Within DFT-PBEsol, Zr₂SrBaO₆ in Amm2 (+1.5% biaxial strain in the (001) plane) is found to have a cell parameter a of 8.442 Å, a lattice parameter b of 5.972 Å, a unit-cell edge length c of 5.832 Å, a density of 5.686 g/cm³, a mean nearest-neighbour (NN) spacing of 2.227 Å and a minimum first-shell distance around Zr of 2.071 Å.
Within DFT-PBE, Nb4C2PS in P-6m2 (-1.2% biaxial strain in the (0001) plane) is found to have a cell parameter a of 3.263 Å, a unit-cell edge length c of 11.78 Å, a density of 7.014 g/cm³, a mean nearest-neighbour (NN) spacing of 2.303 Å, a minimum first-shell distance around S of 2.620 Å and a longest center-to-vertex distance in the S coordination polyhedron of 2.620 Å.
Experimentally, InSb (F-43m) has a = 6.45 Å and a density of 5.74 g/cm³ (zinc blende, solid at melting point). Within DFT (LDA), zinc blende InSb in F4̄3m is found to have a cell parameter a of 6.461 Å, a density of 5.827 g/cm³ and a mean nearest-neighbour (NN) spacing of 2.798 Å.
MoSTe in R3m was studied in PBE+D3(BJ), where its cell parameter a equals 3.324 Å, its unit-cell edge length c equals 18.94 Å, its density equals 7.027 g/cm³, its mean nearest-neighbour (NN) spacing equals 2.515 Å, its minimum first-shell distance around S equals 2.416 Å and its longest center-to-vertex distance in the S coordination polyhedron equals 2.416 Å.
Se₂MoO₉ in Cmmm was studied in DFT-PBEsol, where its cell parameter a equals 6.906 Å, its lattice parameter b equals 12.34 Å, its unit-cell edge length c equals 3.689 Å, its density equals 4.204 g/cm³, its mean nearest-neighbour (NN) spacing equals 1.817 Å and its minimum first-shell distance around Se equals 1.791 Å.
Experimentally, TiO2 (rutile, P42/mnm) at ambient pressure has a density of 4.26 g/cm³ (white pigment). pyrite-type TiO₂ (at 3 GPa) was studied in DFT-PBEsol, where its cell parameter a equals 4.830 Å, its density equals 4.707 g/cm³, its mean nearest-neighbour (NN) spacing equals 1.973 Å and its average nearest-neighbor distance at the 6-coordinate Ti site equals 1.973 Å.
Within DFT-PBE, ZnCoOTe in R3m (-0.5% biaxial strain in the (0001) plane) is found to have a cell parameter a of 3.480 Å, a unit-cell edge length c of 19.25 Å, a density of 6.611 g/cm³, a mean nearest-neighbour (NN) spacing of 2.095 Å, a minimum first-shell distance around O of 1.970 Å and a longest center-to-vertex distance in the O coordination polyhedron of 2.025 Å.
Experiment gives HgS (trigonal, red, P3121) at ambient pressure a density of 8.1 g/cm³ (293 K). rock-salt HgS in Fm-3m (at 2 GPa) was studied in DFT-PBE, where its cell parameter a equals 5.524 Å, its density equals 9.166 g/cm³, its mean nearest-neighbour (NN) spacing equals 2.762 Å, its minimum first-shell distance around Hg equals 2.762 Å, its longest center-to-vertex distance in the Hg coordination polyhedron equals 2.762 Å and its volume strain εV equals -2.745 %.
ReMo in P3m1 (at 8 GPa) was studied in DFT-PBE, where its cell parameter a equals 2.755 Å, its unit-cell edge length c equals 9.159 Å, its density equals 15.56 g/cm³, its mean nearest-neighbour (NN) spacing equals 2.726 Å, its minimum first-shell distance around Mo equals 2.755 Å and its longest center-to-vertex distance in the Mo coordination polyhedron equals 2.865 Å.
Within DFT-PBE, Bi₂Ag in P6/mmm is found to have a cell parameter a of 5.559 Å, a unit-cell edge length c of 3.228 Å, a density of 10.11 g/cm³ and a mean nearest-neighbour (NN) spacing of 3.216 Å.
A sheet of TiHfS₂Se₂ was studied in DFT-PBEsol, where its cell parameter a equals 3.536 Å, its lattice parameter b equals 6.122 Å, its mean nearest-neighbour (NN) spacing equals 2.481 Å and its vertical height h between the lowest and highest atoms equals 3.035 Å.
Si₂GeO₆ in C222 (at 5 GPa) was studied in DFT-PBEsol, where its cell parameter a equals 5.081 Å, its lattice parameter b equals 8.830 Å, its unit-cell edge length c equals 5.635 Å, its density equals 2.953 g/cm³, its mean nearest-neighbour (NN) spacing equals 1.617 Å and its minimum first-shell distance around O equals 1.600 Å.
Within DFT-PBEsol, Ga₂Ni₃Ti₃B in Amm2 is found to have a cell parameter a of 2.983 Å, a lattice parameter b of 11.49 Å, a unit-cell edge length c of 6.613 Å, a density of 6.882 g/cm³, a mean nearest-neighbour (NN) spacing of 2.316 Å and a minimum first-shell distance around Ga of 2.430 Å.
Within PBE+D3(BJ), HfSSe in Pm (-1.5% biaxial strain in the (001) plane) is found to have a cell parameter a of 6.230 Å, a lattice parameter b of 3.604 Å, a unit-cell edge length c of 11.95 Å, a density of 7.167 g/cm³, a mean nearest-neighbour (NN) spacing of 2.565 Å and a minimum first-shell distance around Se of 2.637 Å.
GaIn₃P₂As₂ in P3m1 was studied in DFT-PBEsol, where its cell parameter a equals 4.146 Å, its unit-cell edge length c equals 13.66 Å, its density equals 5.111 g/cm³ and its mean nearest-neighbour (NN) spacing equals 2.518 Å.
Within DFT-PBEsol, a sheet of Sn₃CdO₄ is found to have a cell parameter a of 5.539 Å, a mean nearest-neighbour (NN) spacing of 2.206 Å, a vertical height h between the lowest and highest atoms of 2.251 Å, a minimum first-shell distance around Cd of 2.188 Å and a longest center-to-vertex distance in the Cd coordination polyhedron of 2.188 Å.
ZnNi2O4 in Fd-3m (no spin) was studied in DFT-PBEsol, where its cell parameter a equals 8.156 Å, its density equals 6.042 g/cm³ and its mean nearest-neighbour (NN) spacing equals 1.937 Å.
SnNbS2Se2 in P3m1 (at 2 GPa) was studied in PBE+D3(BJ), where its cell parameter a equals 3.480 Å, its unit-cell edge length c equals 11.69 Å, its density equals 5.875 g/cm³, its mean nearest-neighbour (NN) spacing equals 2.573 Å, its minimum first-shell distance around Nb equals 2.478 Å and its longest center-to-vertex distance in the Nb coordination polyhedron equals 2.617 Å.
Within PBE+D3(BJ), Bi₂Sb₂S₃Se₃ in R3m (at 3 GPa) is found to have a cell parameter a of 3.960 Å, a unit-cell edge length c of 53.70 Å, a density of 6.795 g/cm³, a mean nearest-neighbour (NN) spacing of 2.760 Å, a minimum first-shell distance around Sb of 2.663 Å and a longest center-to-vertex distance in the Sb coordination polyhedron of 2.934 Å.
Within DFT-PBE, Sn₂CSe₆ in C222 (at 3 GPa) is found to have a cell parameter a of 6.071 Å, a lattice parameter b of 12.90 Å, a unit-cell edge length c of 7.211 Å, a density of 4.253 g/cm³, a mean nearest-neighbour (NN) spacing of 2.239 Å and a minimum first-shell distance around C of 1.981 Å.
Experimentally, HgAgAsS3 (Cc) has a = 6.643, c = 7.732 Å (X-ray diffraction, on the paper's own axes). Experimentally, unstrained HgAgAsS3 (laffittite, Cc) has a density of 6.11 g/cm³. laffittite (HgAgAsS₃) (-0.8% biaxial strain in the (010) plane) was studied in DFT-r2SCAN, where its cell parameter a equals 6.644 Å, its lattice parameter b equals 11.42 Å, its unit-cell edge length c equals 7.781 Å, its density equals 5.907 g/cm³, its mean nearest-neighbour (NN) spacing equals 2.343 Å and its minimum first-shell distance around S equals 2.262 Å.
Experiment gives Zn2Hf (Fd-3m) a = 7.32 Å (diffraction). Within DFT-PBEsol, cubic Laves phase Zn₂Hf is found to have a cell parameter a of 7.232 Å, a density of 10.86 g/cm³ and a mean nearest-neighbour (NN) spacing of 2.704 Å.
Within DFT-PBEsol, PbHgTi₄C₂ in P6̄m2 (+1% biaxial strain in the (11-20) plane) is found to have a cell parameter a of 3.156 Å, a unit-cell edge length c of 14.02 Å, a density of 8.627 g/cm³, a mean nearest-neighbour (NN) spacing of 2.341 Å, a minimum first-shell distance around Pb of 3.031 Å and a longest center-to-vertex distance in the Pb coordination polyhedron of 3.156 Å.
Al₃Zr₁₀Sb₃ in P6̄2m (-1.2% biaxial strain in the (0001) plane) was studied in DFT-PBE, where its cell parameter a equals 8.286 Å, its unit-cell edge length c equals 5.753 Å, its density equals 6.594 g/cm³, its mean nearest-neighbour (NN) spacing equals 2.839 Å, its minimum first-shell distance around Sb equals 2.875 Å and its longest center-to-vertex distance in the Sb coordination polyhedron equals 3.373 Å.
Within PBE+D3(BJ), VInSe₄ in P2/m is found to have a cell parameter a of 5.626 Å, a lattice parameter b of 3.489 Å, a unit-cell edge length c of 6.750 Å, a density of 6.046 g/cm³, a mean nearest-neighbour (NN) spacing of 2.527 Å and a cell angle beta (conventional cell) of 93.41 degrees.
Within DFT-PBEsol, AuNi₃ in Imm2 (+1% biaxial strain in the (010) plane) is found to have a cell parameter a of 2.694 Å, a lattice parameter b of 8.343 Å, a unit-cell edge length c of 4.387 Å, a density of 12.57 g/cm³, a mean nearest-neighbour (NN) spacing of 2.490 Å and a minimum first-shell distance around Au of 2.560 Å.
Within DFT-PBE, Co₃RuSi₈ in R3̄m (at 7.5 GPa) is found to have a cell parameter a of 3.737 Å, a unit-cell edge length c of 38.34 Å, a density of 5.399 g/cm³, a mean nearest-neighbour (NN) spacing of 2.283 Å, a minimum first-shell distance around Si of 2.233 Å and a longest center-to-vertex distance in the Si coordination polyhedron of 2.677 Å.
Within DFT-PBEsol, GaIn₂P₂Sb in P3m1 is found to have a cell parameter a of 4.191 Å, a unit-cell edge length c of 10.40 Å, a density of 5.072 g/cm³ and a mean nearest-neighbour (NN) spacing of 2.506 Å.
In the lab, BiTe (P-3m1) shows a = 6.47 Å (298 K) and a density of 8.23 g/cm³ (tsumoite, calculated from X-ray cell). Within PBE+D3(BJ), tsumoite (BiTe) is found to have a cell parameter a of 4.421 Å, a unit-cell edge length c of 23.72 Å, a density of 8.351 g/cm³, a mean nearest-neighbour (NN) spacing of 3.099 Å, a minimum first-shell distance around Te of 3.071 Å and a longest center-to-vertex distance in the Te coordination polyhedron of 3.484 Å.
When TiLiS2 (P-3m1) is measured, a = 3.455, c = 6.195 Å. Within DFT-PBEsol, O1-TiLiS₂ is found to have a cell parameter a of 3.383 Å, a unit-cell edge length c of 6.156 Å, a density of 3.236 g/cm³ and a mean nearest-neighbour (NN) spacing of 2.465 Å.
Fe3Au3O8 in R32 (-2% biaxial strain in the (0001) plane) was studied in DFT-PBE, where its cell parameter a equals 7.669 Å, its unit-cell edge length c equals 10.06 Å, its density equals 8.620 g/cm³, its mean nearest-neighbour (NN) spacing equals 1.903 Å, its minimum first-shell distance around Fe equals 1.820 Å and its longest center-to-vertex distance in the Fe coordination polyhedron equals 1.918 Å.
HfZr2S5Se in P3m1 was studied in PBE+D3(BJ), where its cell parameter a equals 3.640 Å, its unit-cell edge length c equals 17.36 Å, its density equals 5.003 g/cm³, its mean nearest-neighbour (NN) spacing equals 2.564 Å, its minimum first-shell distance around Hf equals 2.544 Å and its longest center-to-vertex distance in the Hf coordination polyhedron equals 2.545 Å.